| compound | symmetry | system | theory | remark | V/N [Å^3/atom] | measured |
|---|---|---|---|---|---|---|
| ZrPt2S5Se | No. 8 | - | DFT-LDA | - | 20.0 | - |
| Ba5Sb3P | No. 36 | - | r2SCAN+rVV10 | - | 38.8 | - |
| hafnium indium nitride HfIn3N4 | No. 221 | (110) in-plane biaxial strain of +0.8% | MACE-MPA-0 (machine-learned potential) | - | 13.0 | - |
| La2CaTiO6 | R-3 | - | HSE | - | 13.6 | - |
| Ti-Mo-Co compound Ti3MoCo2 | No. 123 | - | r²SCAN | - | 13.8 | - |
| Mg4Zn2Te3S3 | No. 1 | - | GGA-PBEsol | - | 25.9 | - |
| TlAsS2 | No. 160 | - | r²SCAN | - | 23.2 | TlAsS2 (P21/c): volume 25.65 Å³/atom (diffraction) |
| rhodium boride RhB | No. 139 | - | GGA-PBEsol | doubtful: it relaxed to a cell whose proportions differ from the given one's by over 8% | 11.7 | - |
| yttrium zirconium arsenide YZrAs2 | No. 166 | - | HSE | - | 22.0 | - |
| Mo-Pt-Al compound MoPt2Al | No. 123 | - | HSE | - | 14.6 | - |
| Zr-Ag-Ga compound ZrAgGa2 | No. 123 | 6 GPa | r²SCAN | - | 16.7 | - |
| ordered Ge1.5Sn1.5C | No. 8 | - | PET-OMat-S (machine-learned potential) | - | 20.9 | - |
| TiGeO4 | No. 65 | 10 GPa | PET-OMat-S (machine-learned potential) | - | 9.8 | - |
| Cs3Br2I | No. 164 | - | SevenNet-0 (machine-learned potential) | - | 53.3 | - |
| CuGeF6 | No. 2 | (001) in-plane biaxial strain of -0.5% | GGA-PBEsol | - | 11.9 | - |
| barium aluminum indium oxide Ba2AlInO5 | No. 42 | - | r²SCAN | - | 15.5 | Ba2AlInO5 (P63/mmc): volume 15.78 Å³/atom (diffraction) |
| RbMgSbBr6 | P312 | - | GGA-PBEsol | - | 36.4 | - |
| lithium silver lead iodide LiAgPb2I6 | No. 146 | 4 GPa | r2SCAN+SOC | - | 33.3 | - |
| Cd4ZnSe2Te3 | R3m | - | Stillinger-Weber (force field) | - | 30.2 | - |
| Li2SrSnTe2Se2 | No. 42 | - | TM | - | 27.4 | - |
| CsRbCa2Bi2 | P4mm | - | BLYP | - | 47.5 | - |
| Ag-Zn compound Ag3Zn | No. 221 | - | PET-OMat-S (machine-learned potential) | - | 17.0 | - |
| Cu2ZnSnS2Se2 | No. 5 | - | HSE | - | 21.8 | - |
| V-Mo compound VMo4 | No. 166 | - | PET-OMAD-S (machine-learned potential) | - | 14.8 | - |